Calculations on orthorhombic NiCu7 in Cmmm (pressurized to 4 GPa) with MACE-MPA-0 (machine-learned potential) yield a cell volume per atom of 12 A^3/atom.
With GGA-PBE, we obtain for tetragonal KGaSe2 in I-42d a cell volume per atom of 30 A^3/atom.
Calculations on cubic InI in F-43m with GGA-PBEsol yield a cell volume per atom of 57 A^3/atom. In experiments on InI (Cmcm), the volume is 37.35 Å³/atom (diffraction).
With r²SCAN, we obtain for orthorhombic NbSi in Cmmm a cell volume per atom of 16 A^3/atom.
Calculations on Co2NI in P3m1 with GGA-PBE (remark: doubtful) yield a cell volume per atom of 16 A^3/atom.
Calculations on MgFe2Al2O6 in Pnnm with PBE+U yield a cell volume per atom of 12 A^3/atom.
Calculations on hexagonal AlB5As6 in P-6m2 with PET-OMAD-S+D3(BJ) (machine-learned potential) yield a cell volume per atom of 19 A^3/atom.
With GGA-PBEsol, we obtain for PbSiGe2 in P-4m2 (-3% uniaxial strain along [110]) a cell volume per atom of 26 A^3/atom.
With MACE-MPA-0 (machine-learned potential), we obtain for tetragonal ordered SrHf0.5Ti0.5O3 in I4/m (+1% biaxial strain parallel to (110)) a cell volume per atom of 13 A^3/atom.
Calculations on rhombohedral TiWN2 in R-3m (pressurized to 3 GPa) with GGA-PBE yield a cell volume per atom of 10 A^3/atom.
With EAM (force field), we obtain for rhombohedral PtNi3 in R-3m a cell volume per atom of 12 A^3/atom.
Calculations on cubic LiAuCuIn in F-43m with GGA-PBEsol yield a cell volume per atom of 15 A^3/atom.
Calculations on cubic ordered Al0.75In0.25P in P-43m with GFN1-xTB (tight binding) yield a cell volume per atom of 23 A^3/atom.
With PET-OMat-S (machine-learned potential), we obtain for monoclinic TaVS5 in Pm (pressurized to 10 GPa) a cell volume per atom of 17 A^3/atom.
Calculations on Ag2In2SSe3 in C2 (-1.5% uniaxial strain along [100]) with LDA yield a cell volume per atom of 25 A^3/atom.
With GGA-PBEsol, we obtain for D022 TiAl3 a cell volume per atom of 16 A^3/atom.
With vdW-DF-cx, we obtain for orthorhombic NbO2F in Amm2 a cell volume per atom of 15 A^3/atom.
With GGA-PBEsol, we obtain for trigonal ordered Sc0.5Ga0.5N in P3m1 a cell volume per atom of 13 A^3/atom.
Calculations on MnFeNi6 in P4/mmm (-0.8% uniaxial strain along [001]) with GGA-PBE yield a cell volume per atom of 11 A^3/atom.
Calculations on InBAsP in Pmn21 (-2.4% biaxial strain in the (001) plane) with GGA-PBEsol yield a cell volume per atom of 18 A^3/atom.
With GGA-PBEsol, we obtain for Li2MnSiO4 in Fmm2 a cell volume per atom of 10 A^3/atom. As measured, Li2MnSiO4 (Pmn21) has a volume of 10.52 Å³/atom (295 K, diffraction).
With MACE-MPA-0 (machine-learned potential), we obtain for spinel Ge3N4 a cell volume per atom of 10 A^3/atom.
Calculations on tetragonal RbZrFeAs2 in I-4m2 (ferromagnetically ordered) with GGA-PBEsol yield a cell volume per atom of 25 A^3/atom.
Calculations on rhombohedral MoSn3S8 in R-3m (+1% biaxial strain parallel to (0001)) with PET-MAD-S 1.6 (machine-learned potential) yield a cell volume per atom of 24 A^3/atom.
With r2SCAN+D3(BJ), we obtain for cubic CsPbF3 in Pm-3m a cell volume per atom of 22 A^3/atom. When it is measured, the volume is 22.12 Å³/atom (diffraction).
With rigid-ion Morse (force field), we obtain for tetragonal BaSrTiO4 in I4mm a cell volume per atom of 15 A^3/atom.
With LDA, we obtain for Mn2NiCo in C2/m (at 7.5 GPa) a cell volume per atom of 10 A^3/atom.
Calculations on monoclinic CaHfAl5Sb5 in Cm (+1% biaxial strain parallel to (010)) with GGA-PBEsol yield a cell volume per atom of 23 A^3/atom.
Calculations on rhombohedral SnCdSTe in R3m with rev-vdW-DF2 yield a cell volume per atom of 26 A^3/atom.
Calculations on trigonal Ti2Nb3CrN6 in P3m1 with PET-OMat-S (machine-learned potential) yield a cell volume per atom of 10 A^3/atom.
Calculations on orthorhombic K2CoSe2 in Ibam (ISPIN = 1) with r²SCAN yield a cell volume per atom of 27 A^3/atom.
With PET-OMAD-S (machine-learned potential), we obtain for monoclinic Mg2ZnSi2 in P2/c a cell volume per atom of 19 A^3/atom.